## H4Lu4N (space group P3m1)
r²SCAN+rVV10 results
theoretical bandgap: 0.00 eV

## SrAu2GeS4 (space group I222)
PBE results
effective mass of electrons: 0.38 m_e

## CrMn2P12 (space group C2/c)
r2SCAN results
high-frequency dielectric constant: 21.65
minimum optical phonon frequency at q = 0: 151 1/cm
top of the phonon spectrum at Γ with the LO–TO correction applied: 532 1/cm

## CCl2NbTa (space group R3m)
r²SCAN+rVV10 results
minimum plasma energy over polarizations: 1.18 eV
planar-surface αs: 61 %
LSPR quality factor −ε′/ε″ (λ = 633 nm): 0.00
R(633 nm): 35 %

## BaN2Si (space group P4_12_12)
r2SCAN results
theoretical minimum direct energy gap: 3.02 eV
experimental value: BaN2Si (Cmce): band gap 4.1 eV (powder, diffuse reflectance)

## LaPS (space group Pnma)
r2SCAN results
high-frequency dielectric constant: 9.32

## Hg2Mg3Sn (space group Pmma), wavelength: 250, thickness: 10
PBEsol results
b*: -1
chroma: 7
planar-surface αs: 15 %
daylight transmittance at a film thickness of 10 nm: 24 %
width of the photon-energy range with indefinite permittivity: 0.00 eV
reflectivity difference ΔR between polarisations at λ = 250 nm: 5 points

## Ag11Yb3 (space group Amm2)
r2SCAN results
net magnetization: 0.00 Bohr magnetons per atom